r2SCAN meta-GGA run on IrPdGe [Pnma] finished: bulk modulus = 191 GPa
r2SCAN meta-GGA run on Y4C2F [Imma] finished: bulk modulus = 84 GPa
r2SCAN meta-GGA run on KNa2PO4 [Pmn21] finished: bulk modulus = 49 GPa
r2SCAN meta-GGA run on InZnHgAgSeS3 [Pc] finished: bulk modulus = 60 GPa
r2SCAN meta-GGA run on YSc7O8 [Fm-3m] finished: bulk modulus = 187 GPa
DFT-LDA run on Pd3Se4 [C2/m] finished: bulk modulus = 104 GPa
r2SCAN meta-GGA run on Zn4B6O13 [I-43m] finished: bulk modulus = 201 GPa; vs measured: bulk modulus = 196 GPa (from ultrasonic elastic constants)
r2SCAN meta-GGA run on Pd5MgS [P4/mmm] finished: bulk modulus = 149 GPa